Computed values

potassium niobium oxide (Amm2) by r²SCAN -> calculated maximum gap around the Fermi energy 2.473 eV, calculated highest occupied to lowest unoccupied eigenvalue gap 2.473 eV
Cs₂SnBr₂I₄(101) slab (I4/mmm), 20.5 Å thick layer by HSE06@PBE -> calculated bandgap 1.3 eV [observed: Cs2SnBr2I4 (alloy, Fm-3m): band gap = 1.4 eV (film, from diffuse reflectance spectra)]
Y₂PBr₂Cl (P4/mmm) by MACE-MPA-0 (machine-learned potential) -> bulk modulus B 49 GPa
RbBiO₂(001) slab (C2/c), 5.0 Å thick layer by HSE -> ionization energy 5.1 eV
AgCuIn₄(110) slab (Cmme), 9.4 Å thick layer by GGA-PBEsol -> workfunction 4.1 eV
InGaAl2O6 (R3) by PBE+D3 -> formation enthalpy -2.3 eV/atom
wurtzite-derived β-copper(I) gallium oxide(100) slab, 13.3 Å thick layer by HSE -> ionization energy 5.7 eV
HfNiGeSi (P21/m), (010) surface, 3.7 Å film by GGA-PBEsol -> γ_surf 1.8 J/m^2
carobbiite (potassium fluoride), (001) face, 5.3 Å thick layer by HSE -> ionization energy 7.5 eV [observed: KF (Fm-3m): ionisation energy = 10.44 eV (photoelectric threshold)]
A15 V3Ga (Pm-3n) by GGA-PBE -> unit cell dimension a 4.787 Å [observed: a = 4.816 Å (A15)]
Sb₂SeTe₂ (R3m), 2D slab, 3L by PBEsol+D3(BJ) (remark: doubtful) -> ionization energy 5.3 eV
HgSiN₂ (R3m), gallium-for-silicon substitution, 1/7 substitution by PET-OMat-S (machine-learned potential) -> substitution energy 0.7 eV
InAl₂N₃, (112̄0)-cut slab, thickness ≈ 10 Å, indices referred to the ordered cell by r²SCAN -> electron affinity (EA) 3.8 eV
ScInO₃ (R3c) by GGA-PBE -> unit cell dimension a 5.454 Å, unit-cell edge length c 14.60 Å, crystal density 5.505 g/cc, mean NN distance 2.090 Å, mean Sc–neighbor distance (6 nearest neighbors) 2.147 Å
stishovite (silicon dioxide), (001) face, 6.7 Å thick layer by GGA-PBE -> γ_surf 2.7 J/m^2 [observed: SiO2 (phase not stated): mean surface energy = 0.287 J/m² (surface free energy in vacuo)]
WMoTe₄ (P6̄m2), neutral tellurium vacancy (next to 3 Mo), 24-atom cell, chemical potentials of the pure elements by rev-vdW-DF2 -> formation enthalpy 2.9 eV
lithia(111) slab (Fm3̄m), 13.2 Å thick layer by GGA-PBEsol (remark: doubtful: it includes the strain energy of another functional's geometry) -> γ_surf 0.6 J/m^2
CSi₂ (Imm2) by RPBE -> average DOS within approximately ±0.2 eV of the Fermi level 0.137 states/eV per atom
B3 aluminium antimonide by GGA-PBE -> formation enthalpy -0.2 eV/atom [observed: formation enthalpy = -50.2 kJ/mol (cubic, 298 K)]
ZrNbC₂(101̄0) slab (R3̄m), 4.6 Å thick layer by PET-MAD-S 1.6 (machine-learned potential) -> γ_surf 3.7 J/m^2
KMgNiO₆I (P312) by PET-OMat-S (machine-learned potential) -> volume 16 Å³ per atom
rock-salt AgCl (Fm-3m), (001) surface, 13.6 Å film by GGA-PBEsol -> calculated bandgap 0.8 eV [observed: bulk AgCl (Fm-3m): band gap = 3.25 eV (0 K, indirect)]
Ca₂Ti₂MnO₈ (C2/m) by GGA-PBEsol -> calculated bandgap 1.8 eV
hafnium dioxide(100) slab (Pca2₁), 13.2 Å thick layer by GGA-PBE -> electron affinity (EA) 2.8 eV [observed: HfO2 (phase not stated): electron affinity = 2.5 eV]
GeC5 (P3m1), (11-20) surface, 8.3 Å film by LDA (remark: doubtful: it includes the strain energy of another functional's geometry) -> γ_surf 1.4 J/m^2
lanthanum hexaboride (Pm3̄m) by GGA-PBEsol -> average DOS within approximately ±0.2 eV of the Fermi level 0.128 states/eV per atom
PtCu4 (Immm), (001) surface, 6.5 Å film by r²SCAN -> average DOS within approximately ±0.2 eV of the Fermi level 0.417 states/eV per atom
Ni2GeSi (Pmc21), (010) surface, 17.2 Å film by GGA-PBE -> workfunction 4.4 eV
Fe2PCl (P4mm), sheet, 1 layer by LDA -> average DOS within approximately ±0.2 eV of the Fermi level 0.602 states/eV per atom, electron spin polarization in an energy window around EF 10.43 %, largest local magnetic moment (spin contribution) 2.453 μ_B
Bi₃SbTe₆ (Cm), 2D slab, 1 monolayer by SevenNet-0+D3(BJ) (machine-learned potential) -> formation enthalpy -0.1 eV/atom
Sb₄SeS₅ (P1), neutral selenium-on-antimony antisite (site 2 of 4), periodic cell with 30 atoms by LDA (remark: doubtful: the moment doesn't fit the electron count, so bands are partly filled on this k-mesh) -> total spin magnetic moment of the cell 0.755 μ_B, largest local magnetic moment (spin contribution) 0.210 μ_B
Sn₃Si₂CGe₄(100) slab (Imm2), 6.0 Å thick layer by r²SCAN -> average DOS within approximately ±0.2 eV of the Fermi level 0.237 states/eV per atom